Crystal & Space group & Case & Theory & Remark & Result & experiment \\
\hline
cubic perovskite KTaO3 & - & under biaxial strain of -2.4% in the (001) plane & PBEsol & doubtful & harmonic average of the effective mass of holes over crystal directions 1.407 m_e & - \\
cristobalite-type BAsO4 & - & (001) in-plane biaxial strain of +1.5%, no out-of-plane cell relaxation & r²SCAN & - & strain energy 1.097 meV/atom; average in-plane stress (σxx + σyy)/2 (tensile > 0) 1.585 GPa & - \\
Sc2GaN3 & I4/mmm & in the unit cell of Sc2AlN3 & PBEsol & doubtful: the gap is so narrow that the bands may be inverted & harmonic average of the effective mass of holes over crystal directions 0.341 m_e & - \\
ordered Hf0.5Ti0.5C & P4/mmm & - & PBEsol & - & a-axis length 3.163 Å; lattice constant c 4.457 Å; mass density 9.325 g/cc; average nearest-neighbor distance 2.228 Å & - \\
AlWCN & P3m1 & - & PBEsol & - & formation energy -0.25 eV/atom & - \\
WIr2Ti & P4/mmm & - & PBEsol & - & bulk modulus B 296 GPa & - \\
WGeC2 & P3m1 & in the unit cell of WSiC2 & RPBE & - & density of states within about 0.2 eV of the Fermi energy 0.225 states/eV per atom; Fermi velocity averaged over the Fermi surface 5.408 10⁵ m/s & - \\
WSiC2 & P63mc & - & LAK & doubtful: it includes the strain energy of another functional's geometry & formation energy 0.32 eV/atom & - \\
In2AlPAs2 & I-4m2 & - & PET-OMAD-S (machine-learned potential) & - & volume per atom 25.4 Å³/atom & - \\
Al4Sb3As & P-43m & - & LDA & - & volume per atom 26.8 Å³/atom & - \\
Na & Im-3m & starting from a body-centered cubic lattice & EAM (force field) & - & volume per atom 39.5 Å³/atom & volume 37.71 Å³/atom (5 K, diffraction) \\
HfZr2B6 & R-3m & - & PBEsol & - & volume per atom 10.0 Å³/atom & - \\